Benchmark for CsTa3O6(SeO3)2 (P-3m1)

### Lattice constant c
| source | value | notes |
|---|---|---|
| PBE+D3 | 10.65 Å | calculated |
| revTPSS | 10.91 Å | calculated |
| MS2 | 10.77 Å | calculated |
| vdW-DF3-opt2 | 10.43 Å | calculated |
| LAK | 10.57 Å | calculated |
| revPBE+D3 | 10.72 Å | calculated |
| vdW-DF-cx | 10.5 Å | calculated |
| PBE0 | 10.86 Å | calculated |
| r2SCANh | 10.65 Å | calculated |
| DFT-PBEsol | 10.67 Å | calculated |
| DFT (LDA) | 10.25 Å | calculated |
| DFT-r2SCAN | 10.66 Å | calculated |
| DFT-PBE | 11 Å | calculated |
| DFT-HSE06 | 10.87 Å | calculated |
| experiment | 10.571 Å | 293 K, diffraction |

### Lattice constant a
| source | value | notes |
|---|---|---|
| DFT-r2SCAN | 5.549 Å | calculated |
| B3LYP | 5.584 Å | calculated |
| vdW-DF2 | 5.68 Å | calculated |
| DFT-PBEsol | 5.542 Å | calculated |
| DFT-HSE06 | 5.535 Å | calculated |
| rev-vdW-DF2 | 5.579 Å | calculated |
| DFT-PBE | 5.592 Å | calculated |
| optB88-vdW | 5.591 Å | calculated |
| BEEF-vdW | 5.611 Å | calculated |
| HSE06+D3 | 5.522 Å | calculated |
| vdW-DF3-opt2 | 5.573 Å | calculated |
| PBE0 | 5.541 Å | calculated |
| DFT (LDA) | 5.505 Å | calculated |
| vdW-DF-cx | 5.563 Å | calculated |
| experiment | 5.515 Å | 293 K, diffraction |

### Volume
| source | value | notes |
|---|---|---|
| DFT-PBE | 16.55 Å³/atom | calculated |
| r2SCAN+rVV10 | 15.34 Å³/atom | calculated |
| DFT-PBEsol | 15.78 Å³/atom | calculated |
| DFT (LDA) | 14.95 Å³/atom | calculated |
| DFT-r2SCAN | 15.8 Å³/atom | calculated |
| optB86b-vdW | 15.62 Å³/atom | calculated |
| PBE0 | 16.04 Å³/atom | calculated |
| r2SCANh | 15.71 Å³/atom | calculated |
| BLYP | 17.17 Å³/atom | calculated |
| DFT-HSE06 | 16.06 Å³/atom | calculated |
| revPBE | 17.23 Å³/atom | calculated |
| AM05 | 16.18 Å³/atom | calculated |
| B3LYP | 16.58 Å³/atom | calculated |
| rVV10 | 15.88 Å³/atom | calculated |
| experiment | 15.47 Å³/atom | 293 K, diffraction |